* Ti2GaC (R3m), [1-100] axis strained uniaxially by +2%: rev-vdW-DF2 calculated band gap 0.00 eV
* Cs2PdO2 (Immm), same cell size and shape as Rb2PdO2: LMBJ calculated band gap 1.82 eV
* Sb2GaP2As (I4mm): r2SCAN calculated band gap 0.00 eV
* CuS2O7 (P-1), under 9 GPa: B3PW91 calculated band gap 3.71 eV
* ZnGeP2 (Pmm2): HSE06 calculated band gap 0.98 eV [experiment: ZnGeP2 (I-42d): band gap 2.2 eV]
* Ti2CrCoPt2Al2 (F222): PBEsol calculated band gap 0.00 eV
* AgPbOBr (P4/nmm), under 3 GPa: HSE06 calculated band gap 1.44 eV
* barium dititanate (Pnma), (100) in-plane biaxial strain of +0.75%: r2SCAN calculated band gap 3.23 eV [experiment: BaTi2O5 (C2): optical gap 3.4 eV (roughly, at an unstated temperature, from the optical absorption edge, on a single crystal)]
* GeSi5 (P3m1), +2.4% uniaxial deformation along [11-20], cell otherwise fixed: LDA calculated band gap 0.00 eV
* Ca2Ni4AgSn3 (P-4m2): HSE06 calculated band gap 0.00 eV
* Rb2Li2ZrTe4 (C222): TASK calculated band gap 2.41 eV
* Ba4Hf3O10 (I4/mmm): HSE06 calculated band gap 5.15 eV
* KPF6 (R-3), +3.6% shear strain between [0001] and [11-20]: HISS (remark: doubtful: the cell may not be fully relaxed) calculated band gap 11.41 eV
* Ta2Te3 (C2/m), (001) in-plane biaxial strain of +0.5%: r2SCAN+D3(BJ) calculated band gap 0.00 eV
* orthorhombic barium vanadium sulfide: PBEsol calculated band gap 0.00 eV
* Ta2SnS4Te2 (P3m1): GAM calculated band gap 0.00 eV
* Na2BaSiSe4 (I-42m): PBEsol+D3 calculated band gap 2.46 eV
* BiSb5S2Te7 (Cm): TASK calculated band gap 0.63 eV
* Cu4ReTe3Se (Cm), on the lattice of Cu4MnTe3Se: HSE06 calculated band gap 0.00 eV
* BaCoC2O6 (R-3m), ferromagnetic: v2-sregTM (remark: doubtful: the cells may be in different spin or electronic states, so their differences needn't come from the stated change) calculated band gap 0.00 eV
* Co6BGa2 (P-62m), ferromagnetic: PBEsol+SOC calculated band gap 0.00 eV
* TaCo (P4/mmm): HSE12s calculated band gap 0.00 eV
* K2AuCuTe2 (C2/m): HSE06 calculated band gap 2.10 eV
* Ni2CuIn4 (R-3m), same cell size and shape as Ni2AuIn4: HSE06 calculated band gap 0.00 eV